DFT results

Ca1 Ni3 Zn2 in No. 65 by DFT (r2SCAN) → resistivity at 300 K 13.1 μΩ cm
Cs2RbLuF6 in Fm-3m by DFT (r2SCAN) → formation energy -3.56 eV per atom
B1 Cl3 in No. 176 by r²SCAN+rVV10 → volume 24.8 Å³ per atom [experimental value: volume 26.21 Å³/atom (diffraction)]
Au1 C58 Cs7 in No. 10 by DFT (r2SCAN) → density 3.19 g/cm³, energy above competing phases 22 meV/atom, cohesive energy 6.87 eV/atom, states at Fermi level 0.25 per eV per atom